Q: What does WC give for ZnSnAs2 (space group I-42d) (on the lattice of ZnGeAs2)?
A: The theoretical VBM–CBM gap is 0.38 eV.
Experimentally, unstrained ZnSnAs2 (I-42d) has a band gap of 0.7 eV.

Q: What does r2SCAN give for the hafnium tantalum niobium nitride HfTa$_{2}$NbN$_{4}$ (space group #187) (ordered, space group P-6m2, 40% unlike pairs)?
A: The near-Fermi-level density of states (DOS, window half-width ≈ 0.4 eV) is 0.220 states/eV per atom.

Q: What does PBE give for the yttrium lutetium tantalum oxide YLuTa$_{2}$O$_{8}$ (space group #3) ((001) plane strained biaxially by +3%, remaining dimensions unchanged)?
A: The theoretical VBM–CBM gap is 4.06 eV.

Task: estimate the LDA result for the iron selenide FeSe (space group #194).
Answer: near-Fermi-level density of states (DOS, window half-width ≈ 0.2 eV) 1.143 states/eV per atom, average band velocity magnitude at E$_{F}$ 2.529 10⁵ m/s, DOS spin polarization near E$_{F}$ -39.76 % and largest local spin magnetic moment μ$_{spin}$ 1.765 Bohr magnetons

Q: What does PBEsol give for ordered Ge$_{0.5}$Si$_{2.5}$N$_{4}$ (space group #166)?
A: The average electron effective mass is 0.33 m0.

Task: estimate the PBE+D3(BJ) result for ordered W$_{0.5}$Mo$_{0.5}$SSe (space group #156) (under 0.5 GPa pressure).
Answer: (V − V$_{0}$)/V$_{0}$ -0.946 %

Q: What does PBE+D3 give for ordered InGa$_{0.5}$Al$_{0.5}$O$_{3}$ (space group #146)?
A: The average electron effective mass is 0.21 m0.

Q: What does PBEsol0 give for In4SbAs3 (space group P3m1) (-1.6% biaxial strain in the (0001) plane)?
A: The theoretical lowest direct bandgap is 0.747 eV.

Task: estimate the PBE+U result for EuAu4Sn2 (space group I4/mcm).
Answer: largest local spin magnetic moment μ$_{spin}$ 6.750 Bohr magnetons

Task: estimate the PBEsol result for ordered Ba$_{0.5}$Sr$_{0.5}$ZrO$_{3}$ (space group #38) ([010] axis strained uniaxially by +1.5%).
Answer: a-axis lattice constant 8.299 Å, b lattice parameter 5.972 Å, cell parameter along the c axis 5.864 Å, density 5.753 g/cm³, average distance from each atom to its closest neighbor 2.212 Å and d$_{min}$(Sr–first shell) 2.702 Å

Task: estimate the WC result for cubic SnSrO$_{3}$.
Answer: volume 13.6 Å³/atom
As measured, SnSrO3 (Pnma) has a volume of 13.13 Å³/atom (diffraction).

Q: What does rev-vdW-DF2 give for PbSiSe$_{3}$ (space group #160)?
A: The volume is 25.3 Å³/atom.

Q: What does r2SCAN give for S (space group #152) (remark: doubtful: it relaxed to a cell whose proportions differ from the given one's by over 8%)?
A: The bulk modulus B$_{0}$ is 12 GPa.
As measured, S (Fddd) has a bulk modulus of 7.61 GPa (298 K).

Task: estimate the rigid-ion Morse (force field) result for Si$_{2}$GeO$_{6}$ (space group #5) (-1% equibiaxial strain in (001)).
Answer: volume 13.5 Å³/atom

Q: What does GFN1-xTB (tight binding) give for zinc-blende AlP (space group F-43m) (-1.5% uniaxial strain along [110])?
A: The lowest zone-center optical phonon frequency (negative if imaginary) is 369.8 cm⁻¹.

Task: estimate the PET-OMat-S (machine-learned potential) result for 2H-AlN (+1.6% equibiaxial strain in (11-20)).
Answer: lowest zone-center optical phonon frequency (negative if imaginary) 233.0 cm⁻¹

Task: estimate the PBE+D3(BJ) result for SnZrS$_{2}$Se$_{2}$ (space group #8).
Answer: volume 23.8 Å³/atom

Q: What does PBEsol give for beta1-Ni$_{3}$Si?
A: The average band velocity magnitude at E$_{F}$ is 1.676 10⁵ m/s.

Q: What does r2SCAN give for MoNbCN (space group #156)?
A: The volume is 10.8 Å³/atom.

Task: estimate the MACE-MPA-0 (machine-learned potential) result for the barium lead tin oxide BaPb$_{2}$Sn$_{3}$O$_{9}$ (space group #123) (+2% equibiaxial strain in (001)).
Answer: volume 14.6 Å³/atom

Q: What does MACE-MPA-0+D3(BJ) (machine-learned potential) give for PbTiO2Te (space group P4/mmm)?
A: The lowest zone-center optical phonon frequency (negative if imaginary) is -441.2 cm⁻¹.

Task: estimate the PET-OMat-S (machine-learned potential) result for Au (space group #139) (remark: doubtful: it relaxed to a cell whose proportions differ from the given one's by over 8%).
Answer: c$_{44}$ 36.44 GPa and Poisson's ratio (Hill) 0.454
Measurements on Au (Fm-3m) find a Poisson's ratio of 0.42 (hard drawn).

Task: estimate the LDA result for the gallium scandium aluminum oxide Ga$_{2}$ScAlO$_{6}$ (space group #1) (+0.5% equibiaxial strain in (100)).
Answer: theoretical VBM–CBM gap 3.00 eV

Task: estimate the PET-MAD-S 1.6 (machine-learned potential) result for the scandium indium nitride Sc$_{6}$InN$_{7}$ (space group #166) (+4.5% equibiaxial strain in (0001)).
Answer: energy relative to the unstrained structure 60.96 meV atom⁻¹ and ⟨σ$_{∥}$⟩ (tension positive) 17.49 GPa